DFT results

When Co4NbTi in #216 (+1.2% biaxial strain in the (111) plane) is calculated with PBEsol, the a is 6.645 angstrom, the density ρ is 8.527 g/cm³, the average distance from each atom to its closest neighbor is 2.457 angstrom, the shortest center-to-vertex distance in the Nb coordination polyhedron is 2.733 angstrom, the d_max from Nb to its first coordination shell is 2.886 angstrom and the strain perpendicular to the (111) plane is -0.760 %.

When a 2D sheet of GeYSbSe4 is calculated with HSE06@PBE, the computed min. direct gap is 1.835 eV.

When Ni3FeB2 in #42 (+3% uniaxial strain along [010]) is calculated with PET-OMat-S (machine-learned potential) (remark: not the ground state), the strain energy per atom is 6.706 meV per atom and the σ (uniaxial, tension positive) is 7.848 GPa.

We ran GW (G₀W₀@PBE) on ordered Ba0.5Sr0.5TiO3 in #123 (+1.5% biaxial strain in the (001) plane) and found that its computed min. direct gap is 3.318 eV. In experiments on Ba0.5Sr0.5TiO3 (alloy, Pm-3m), the smallest direct gap is 3.96 eV (film, optical transmittance).

When wurtzite CuCl in P63mc (+0.8% uniaxial strain along [1-100]) is calculated with RPBE, the computed Eg is 0.57 eV. Measurements on unstrained CuCl (F-43m) find a band gap of 3.4 eV (0 K).

When Al3Co3NbTi in #115 is calculated with PET-OMat-S (machine-learned potential), the mean atomic volume is 13.7 Å3/atom.

When ordered SnS0.5Se1.5 in #156 (+2% biaxial strain in the (0001) plane) is calculated with LDA, the mean atomic volume is 23.9 Å3/atom.

When Al2Mg in #63 is calculated with EAM (force field), the energy relative to the I4/mmm ordering is 0.143 meV per atom.